{"compound": "MgHg2Zn5Se8", "space_group": "P3m1, No. 156", "method": "DFT (PBEsol)", "computed band gap [eV]": 0.15}
{"compound": "HgZn5S3Se3", "space_group": "P3m1, No. 156", "method": "evGW0@r²SCAN", "computed band gap [eV]": 1.96}
{"compound": "TaCuGaAl", "space_group": "Pmmm", "method": "HSE06 hybrid DFT", "bulk elastic modulus [GPa]": 153}
{"compound": "Nb8Te3S", "space_group": "I4mm", "method": "HSE12s", "average DOS within approximately ±0.4 eV of the Fermi level [states/eV per atom]": 0.525}
{"compound": "Al3BP4", "space_group": "R3m, No. 160", "system": "lattice fixed to that of Al3BAs4", "method": "PBE0", "computed lowest direct bandgap [eV]": 2.337}
{"compound": "In2BiP", "space_group": "P-4m2, No. 115", "method": "TPSS", "volume per atom [Å^3/atom]": 32.4}
{"compound": "Ag3Al5", "space_group": "Fmm2, No. 42", "method": "EAM (force field)", "volume per atom [Å^3/atom]": 16.7}
{"compound": "H-phase Ti2AlN", "system": "(0001) biaxial strain, ε = +1%", "method": "DFT (PBEsol)", "average DOS within approximately ±0.2 eV of the Fermi level [states/eV per atom]": 0.468, "ΔE vs. the undeformed cell [meV atom⁻¹]": 2.606, "direction-averaged in-plane stress σip (positive for tension) [GPa]": 3.325}
{"compound": "ordered NbSe0.5S1.5", "space_group": "P-3m1, No. 164", "method": "r²SCAN+D3(BJ)", "computed band gap [eV]": 0.00}
{"compound": "Hf2B", "space_group": "R-3m, No. 166", "method": "vdW-DF3-opt2", "average DOS within approximately ±0.2 eV of the Fermi level [states/eV per atom]": 0.534}
{"compound": "CaPd2Ga3", "space_group": "P6/mmm, No. 191", "method": "PET-OMAD-S (machine-learned potential)", "C44 [GPa]": 46.89, "isotropic Poisson ratio (VRH)": 0.288, "longitudinal sound velocity vl (polycrystalline) [km s⁻¹]": 4.613, "aggregate shear-wave velocity VS [km s⁻¹]": 2.515, "θD from the mean sound velocity [K]": 322.8}
{"compound": "Ra2ZrSnO6", "space_group": "Fm-3m", "system": "+2% biaxial strain in the (001) plane, other dimensions held", "method": "r2SCAN meta-GGA", "computed band gap [eV]": 3.95}
{"compound": "CdSnCl6", "space_group": "R-3, No. 148", "method": "DFT-LDA", "volume per atom [Å^3/atom]": 23.1}
{"compound": "TaVTi4Ga2", "space_group": "I4/mmm, No. 139", "system": "+2% (001) biaxial strain, out-of-plane dimension fixed", "method": "v2-sregTM", "average DOS within approximately ±0.2 eV of the Fermi level [states/eV per atom]": 1.180, "spin polarization ratio near the Fermi energy [%]": -17.34, "maximum local spin moment [Bohr magnetons]": 1.443}
{"compound": "BiSb3Nb4O16", "space_group": "P1, No. 1", "method": "N12", "remark": "doubtful: the cell isn't fully relaxed", "formation energy per atom [eV/atom]": -2.13}
{"compound": "RbZnI3", "space_group": "Cmc21", "method": "SevenNet-l3i5 (machine-learned potential)", "volume per atom [Å^3/atom]": 48.9}
{"compound": "CrGa", "space_group": "P213", "method": "PET-OMat-S (machine-learned potential)", "remark": "not the ground state; without LO-TO splitting", "highest optical phonon frequency at Γ [cm-1]": 278}
{"compound": "AlBP2", "space_group": "Pmn21, No. 31", "system": "+0.75% uniaxial deformation along [100]", "method": "LC-ωPBE", "computed band gap [eV]": 5.90}
{"compound": "tellurium trioxide", "space_group": "R-3c, No. 167", "system": "(11-20) biaxial strain, ε = -4.5%", "method": "r²SCAN0+SOC", "computed band gap [eV]": 4.60, "lab value": "unstrained TeO3 (VF3-type rhombohedral (phase I, beta-TeO3), R-3c): band gap 3.25 eV (powder)"}
{"compound": "Sc2Ge", "space_group": "P63/mmc, No. 194", "method": "DFT-LDA", "computed band gap [eV]": 0.00}
{"compound": "Ba3Ca3Bi2SbH3", "space_group": "R32, No. 155", "system": "pressurized to 4 GPa", "method": "HSE06 hybrid DFT", "volume strain εV [%]": -9.805}
{"compound": "CdSnSe2", "space_group": "P4/mmm", "method": "SevenNet-0 (machine-learned potential)", "volume per atom [Å^3/atom]": 25.6}
{"compound": "Li3ClI2", "space_group": "Imm2, No. 44", "system": "(001) biaxial strain, ε = -1.5%", "method": "HSE06 hybrid DFT", "computed lowest direct bandgap [eV]": 5.228}
{"compound": "ordered In0.4Ga0.6P", "space_group": "I-4m2, No. 119", "method": "DFT (PBEsol)", "remark": "without LO-TO splitting", "highest optical phonon frequency at Γ [cm-1]": 364}